{"formula": "Ni₂InSb", "sg": "Pmn2₁", "case": "(100) face, 5.7 Å slab", "xc": "DFT-PBE", "WF [eV]": 4.5}
{"formula": "γ-InSe", "case": "nanosheet, N = 2 layers", "xc": "PBE+D3(BJ)", "conduction band minimum below the vacuum level [eV]": 4.6, "experiment": "InSe (layered, R3m): electron affinity = 4.45 eV (few layers)"}
{"formula": "MgZn₃O₄", "sg": "P3m1", "case": "V_{Zn}× defect (site 2 of 3), simulation box of 32 atoms", "xc": "hybrid DFT (HSE06)", "computed widest DOS gap near the Fermi level EF [eV]": 1.882, "computed HOMO-LUMO energy gap ΔEHL [eV]": 0.381, "net spin magnetisation per cell [μ_B]": 2, "largest on-site spin moment [μ_B]": 0.487, "experiment": "Mg0.25Zn0.75O (alloy, wurtzite, P63mc): band gap = 3.8 eV (film, 300 K, optical absorption)"}
{"formula": "InGa₄P₅", "sg": "Imm2", "case": "V_{P}× defect (next to 2 Ga and 2 In), simulation box of 30 atoms", "xc": "DFT-PBE", "avg. 1NN radial relaxation around the defect (+ outward, − inward) [angstrom]": -0.218, "largest displacement of a host atom [angstrom]": 0.516}
{"formula": "fcc Ag", "xc": "WC", "mean Fermi speed [10⁵ m/s]": 14.13}
{"formula": "Ge₂Si₉C", "sg": "P3m1", "case": "In_{Ge} defect (next to 3 C and 1 Si), 1/6 substitution", "xc": "GFN1-xTB (tight binding)", "remark": "doubtful: the average over energy may be far from the value at the Fermi level itself, and can even change the other way", "D(E) averaged from about 0.4 eV below to about 0.4 eV above EF [states/eV per atom]": 0.151}
{"formula": "TiHfCN", "sg": "R3m", "case": "(112̄0) face, 7.8 Å slab", "xc": "DFT-PBE", "D(E) averaged from about 0.2 eV below to about 0.2 eV above EF [states/eV per atom]": 0.275}
{"formula": "BeGeAs₂", "sg": "R3m", "case": "(112̄0) face, 3.9 Å slab", "xc": "DFT-PBE", "valence band maximum below the vacuum level [eV]": 5.3}